DFT results

We ran GGA-PBEsol on WNbHf2C4 [C2/m, monoclinic] and found that its density of states within about 0.2 eV of the Fermi energy is 0.315 states/eV per atom.
We ran GGA-PBEsol on Ni3Al3Co2 [Pm, monoclinic] and found that its density of states within about 0.2 eV of the Fermi energy is 0.857 states/eV per atom, its spin polarization near E_F is -30.55 % and its highest spin magnetic moment among all atomic sites is 0.640 μB.
We ran BEEF-vdW on MoZr4HfSi4 [P4/m, tetragonal] (on the lattice of HfTi4MoSi4) and found that its density of states within about 0.2 eV of the Fermi energy is 0.360 states/eV per atom.
We ran TM on D03 Fe3Si and found that its density of states within about 0.2 eV of the Fermi energy is 0.765 states/eV per atom, its average Fermi velocity is 2.510 10⁵ m/s, its spin polarization near E_F is -2.03 % and its highest spin magnetic moment among all atomic sites is 2.484 μB. When Fe3Si (Fm-3m) is measured, the ordered moment is 1.35 μB (DO3 ordered, for Fe, polarized neutron diffraction).
We ran HSE on W7Ta [C2/m, monoclinic] and found that its density of states within about 0.2 eV of the Fermi energy is 0.272 states/eV per atom.
When W2HfN [P4/nmm, tetragonal] (on the lattice of HfTa2N) is calculated with AM05, the density of states within about 0.2 eV of the Fermi energy is 0.553 states/eV per atom.
We ran HSE on TaTi2S6 [C2/m, monoclinic] and found that its density of states within about 0.2 eV of the Fermi energy is 0.287 states/eV per atom.
We ran GGA-PBEsol on Ir2W3Ta [Cmmm, orthorhombic] (remark: doubtful: it relaxed to a cell whose proportions differ from the given one's by over 8%) and found that its density of states within about 0.2 eV of the Fermi energy is 0.463 states/eV per atom, its Voigt–Reuss–Hill shear modulus is 86.52 GPa, its Hill Young's modulus E_H is 238.1 GPa, its Poisson's ratio (Voigt–Reuss–Hill average) is 0.376, its isotropic aggregate V_P is 4.667 km/s and its polycrystalline shear wave velocity is 2.080 km/s.
We ran revTPSS on Al3Co3Ta2 [P4mm, tetragonal] and found that its density of states within about 0.2 eV of the Fermi energy is 0.679 states/eV per atom.
We ran r²SCAN on CoMnB2 [Pmc21, orthorhombic] and found that its density of states within about 0.2 eV of the Fermi energy is 0.373 states/eV per atom, its spin polarization near E_F is -52.27 % and its highest spin magnetic moment among all atomic sites is 2.191 μB.
We ran vdW-DF-C09 on RuNb8 [I4/mmm, tetragonal] (+1% uniaxial strain along [100]) and found that its density of states within about 0.2 eV of the Fermi energy is 0.960 states/eV per atom.
We ran TM on SnPd3 [P63/mmc, hexagonal] (on the lattice of Ni3Sn) and found that its density of states within about 0.2 eV of the Fermi energy is 0.262 states/eV per atom.
When Hg2MgSSe2 [P3m1, trigonal] is calculated with BEEF-vdW, the density of states within about 0.2 eV of the Fermi energy is 0.431 states/eV per atom.
When Ti6Ge2Si [P-62m, hexagonal] is calculated with LDA, the density of states within about 0.2 eV of the Fermi energy is 0.588 states/eV per atom.
We ran r²SCAN on Ti6CSe2 [C2/m, monoclinic] (-3.6% biaxial strain in the (001) plane, other dimensions held) and found that its density of states within about 0.2 eV of the Fermi energy is 0.573 states/eV per atom, its elastic strain energy is 44.12 meV atom⁻¹ and its mean biaxial stress (tension positive) is -14.37 GPa.
We ran GGA-PBEsol on Cd3Mg2SeTe4 [I4mm, tetragonal] and found that its density of states within about 0.2 eV of the Fermi energy is 0.282 states/eV per atom.
When Y2Co2CIn2 [C2/m, monoclinic] (at 10 GPa) is calculated with LDA, the density of states within about 0.2 eV of the Fermi energy is 0.619 states/eV per atom.
When CuMn4Pt3 [I4/mmm, tetragonal] (at 15 GPa) is calculated with PBEsol+SOC, the density of states within about 0.2 eV of the Fermi energy is 1.113 states/eV per atom, the highest spin magnetic moment among all atomic sites is 2.156 μB and the maximum on-site orbital magnetic moment (absolute value) is 0.052 μB.
When AgNi2AlTe4 [I-42m] (on the lattice of AgZn2AlTe4) is calculated with MS-PBEl, the density of states within about 0.2 eV of the Fermi energy is 0.788 states/eV per atom.
When Sn4Pd [Ccce, orthorhombic] (+3% biaxial strain in the (001) plane, other dimensions held) is calculated with TPSS (remark: doubtful), the density of states within about 0.2 eV of the Fermi energy is 0.441 states/eV per atom.
When AlLa2Te [R-3m, rhombohedral] is calculated with LDA, the density of states within about 0.2 eV of the Fermi energy is 0.657 states/eV per atom and the average Fermi velocity is 3.461 10⁵ m/s.
When Ga3Zn3Ag2 [R32, rhombohedral] is calculated with GGA-PBEsol, the density of states within about 0.2 eV of the Fermi energy is 0.181 states/eV per atom.
We ran r2SCAN+SOC on Ti3MgN [Pm-3m, cubic] and found that its density of states within about 0.2 eV of the Fermi energy is 0.629 states/eV per atom.
When Co2Pt2Cu3 [C2/m] (+1.5% biaxial strain in the (001) plane) is calculated with GGA-PBEsol, the density of states within about 0.2 eV of the Fermi energy is 1.007 states/eV per atom, the spin polarization near E_F is -61.47 %, the highest spin magnetic moment among all atomic sites is 1.713 μB, the elastic strain energy is 5.584 meV atom⁻¹ and the mean biaxial stress (tension positive) is 4.798 GPa.
When Ag3Pt2Sc2Hf [Amm2, orthorhombic] is calculated with GGA-PBEsol, the density of states within about 0.2 eV of the Fermi energy is 0.586 states/eV per atom.
When PdPt2La3Mg3 [P-62m, hexagonal] (+1% biaxial strain in the (0001) plane) is calculated with HSE, the density of states within about 0.2 eV of the Fermi energy is 0.615 states/eV per atom.
We ran BEEF-vdW on Pb2Co2Ir2FeMn [P-4m2, tetragonal] (on the lattice of MnFeIr2Co2Ga2) and found that its density of states within about 0.2 eV of the Fermi energy is 0.977 states/eV per atom, its spin polarization near E_F is -61.42 % and its highest spin magnetic moment among all atomic sites is 3.394 μB.
When ZrCoNi6 [P4/mmm] is calculated with GGA-PBEsol, the density of states within about 0.2 eV of the Fermi energy is 1.228 states/eV per atom, the spin polarization near E_F is -70.12 %, the Voigt–Reuss–Hill shear modulus is 84.70 GPa, the Hill Young's modulus E_H is 223.3 GPa, the C11 is 321.8 GPa and the C12 is 117.6 GPa.
We ran r²SCAN on YGe3 [Cmcm, orthorhombic] (at 8 GPa) and found that its density of states within about 0.2 eV of the Fermi energy is 0.268 states/eV per atom.
We ran WC on Y2IrPd3 [R-3m] and found that its density of states within about 0.2 eV of the Fermi energy is 0.768 states/eV per atom.
When W5Al2C3 [R-3m] (at 5 GPa) is calculated with GGA-PBEsol, the density of states within about 0.2 eV of the Fermi energy is 0.606 states/eV per atom.
When cubic FeBaO3 is calculated with LDA+U, the density of states within about 0.2 eV of the Fermi energy is 0.331 states/eV per atom, the spin polarization near E_F is 13.68 % and the highest spin magnetic moment among all atomic sites is 3.775 μB.